crystal, space group, case, functional, remark, result, measured
C3H6N8O6, "P-1, triclinic", pressurized to 2 GPa, rVV10, doubtful: the cell isn't fully relaxed; without LO-TO splitting, highest phonon wavenumber at q = 0 (without LO–TO splitting) 3454 cm-1, -
CoIn8, "P-62m, hexagonal", "(0001) biaxial strain, ε = -1.5%", PET-OMat-S (machine-learned potential), -, strain energy E_s 1.527 meV atom⁻¹; average in-plane stress (tensile positive) -0.751 GPa, -
Hf5Zn4Al, "P4/mmm, tetragonal", -, PBEsol+SOC, -, volume per atom 17.4 Å³/atom, -
SO3, "P2_1/c, monoclinic", -, DFT (LDA), -, computed band gap 5.49 eV, -
Nb3TiN3, "Immm, orthorhombic", -, r²SCAN+rVV10, -, formation energy from the elements -1.32 eV atom⁻¹, -
Mg2NbSb3, "Cmcm, orthorhombic", -, SevenNet-l3i5 (machine-learned potential), -, formation energy from the elements -0.10 eV atom⁻¹, -
Hg2Cd6S7Se, P3m1, +2% biaxial strain in the (11-20) plane, PBEsol+D3(BJ), doubtful: the gap is so narrow that the bands may be crossed or inverted, computed min. direct gap 0.119 eV, -
TiMo5Ir2, "P-4m2, tetragonal", uniaxially strained by +1.5% along [100], MACE-MPA-0 (machine-learned potential), -, strain energy E_s 2.790 meV atom⁻¹; tension-positive uniaxial stress 3.928 GPa, -
LiZrNiIn, "P4/nmm, tetragonal", -, DFT (r2SCAN), -, volume per atom 17.0 Å³/atom, -
InGaS3, "Cmc2_1, orthorhombic", "+2.4% (010) biaxial strain, out-of-plane dimension fixed", HSE06+D3(BJ), -, computed min. direct gap 2.579 eV, unstrained InGaS3 (P61): band gap = 2.73 eV (imaging spectroscopic ellipsometry)
HfPt2Se5Te, P3m1, +1.5% biaxial strain in the (0001) plane, r²SCAN+rVV10, -, a-axis length 3.815 Å; unit cell dimension c 16.81 Å; crystallographic density D_x 8.550 g/cc; mean nearest-neighbour distance 2.599 Å; shortest Hf–X distance (X in the first shell) 2.661 Å; distance from Hf to its farthest first-shell neighbor 2.874 Å, -
monoclinic CaC2-III, -, -, DFT-PBEsol, -, electron effective mass 0.50 m₀, -